Simulation summary

According to optB88-vdW, Rb₅Cl₃Br₂ (Immm) (biaxially strained by +0.5% in the (001) plane) has a volume of 38 Å³/atom.
At the PET-OMat-S+D3(BJ) (machine-learned potential) level, In₈TeSSe₆ (R3m) shows a volume of 30 Å³/atom.
At the DFT-LDA level, Pt3Se4Te2 (P3m1) shows a volume of 21 Å³/atom.
According to GGA-PBEsol, AgIn₂Sn₂ (Fmm2) has a volume of 24 Å³/atom.
At the PBE+D3 level, K4HF3 (P4/mmm) shows a volume of 20 Å³/atom.
According to GGA-PBEsol, pyrochlore Bi₂Sn₂O₇ (Fd-3m) (at a pressure of 4.5 GPa) has a volume of 13 Å³/atom.
According to GGA-PBE, B₄P₃N (P-43m) has a volume of 10 Å³/atom.
According to MACE-MPA-0 (machine-learned potential), Pt₄TiSi₃ (Pm) has a volume of 16 Å³/atom.
According to DFT-LDA, MgSn₂Cd₂S₅ (Imm2) has a volume of 21 Å³/atom.
According to MACE-MPA-0 (machine-learned potential), Mg2ZnHgSTe3 (Pmm2) (+0.5% biaxial strain in the (001) plane) has a volume of 31 Å³/atom.
At the GGA-PBE level, Nb₂S₅ (C2) shows a volume of 27 Å³/atom.
At the MEAM (force field) level, Fe₄CoNi₃ (P4mm) (biaxially strained by -1.2% in the (100) plane) shows a volume of 11 Å³/atom.
According to GGA-PBE, GaAl₄As₅ (R3m) (biaxially strained by +3.6% in the (0001) plane) has a volume of 25 Å³/atom.
At the DFT-LDA level, CdZnSe₂ (R3m) (biaxially strained by +2% in the (0001) plane) shows a volume of 25 Å³/atom.
According to SevenNet-l3i5 (machine-learned potential), cubic perovskite SrRuO₃ (at a pressure of 5 GPa) has a volume of 12 Å³/atom. When SrRuO3 (Pnma) at ambient pressure is measured, the volume is 12.08 Å³/atom (diffraction).
At the GGA-PBEsol level, wurtzite AlSb (P6₃mc) shows a volume of 29 Å³/atom. When AlSb (F-43m) is measured, the volume is 28.86 Å³/atom (diffraction).
At the PET-MAD-S 1.6 (machine-learned potential) level, Pd₆Ge₂Si (P-62m) (biaxially strained by +1.2% in the (0001) plane) shows a volume of 15 Å³/atom.
According to GFN1-xTB (tight binding), Ti₄CN₃ (Cmmm) has a volume of 9 Å³/atom.
According to GGA-PBEsol, 3R-CuInO₂ has a volume of 14 Å³/atom. Measurements on it find a volume of 13.60 Å³/atom (diffraction).
At the SevenNet-l3i5 (machine-learned potential) level, BaHf3O6 (R32) (remark: doubtful: it relaxed to a cell whose proportions differ from the given one's by over 8%) shows a volume of 14 Å³/atom.
According to PET-OMat-S (machine-learned potential), In₃AlP₃As (P3m1) (-0.75% [0001] uniaxial strain) has a volume of 26 Å³/atom.
At the PET-OMat-S (machine-learned potential) level, GeSi₅C₆ (P31m) shows a volume of 11 Å³/atom.
At the GGA-PBEsol level, MgB (P6₃/mmc) shows a volume of 13 Å³/atom.
According to r2SCAN+rVV10, trigonal GeSb₄Te₇ has a volume of 32 Å³/atom.